DFT results

[r2SCAN+rVV10] Hg4CdO5 (space group C2): modulus of rigidity (G) = 20 GPa, E-modulus = 53 GPa
[GGA-PBE] double perovskite barium magnesium tungstate (space group Fm-3m): K_0 = 122 GPa; vs experiment: bulk modulus = 137 GPa (powder, high-pressure equation of state)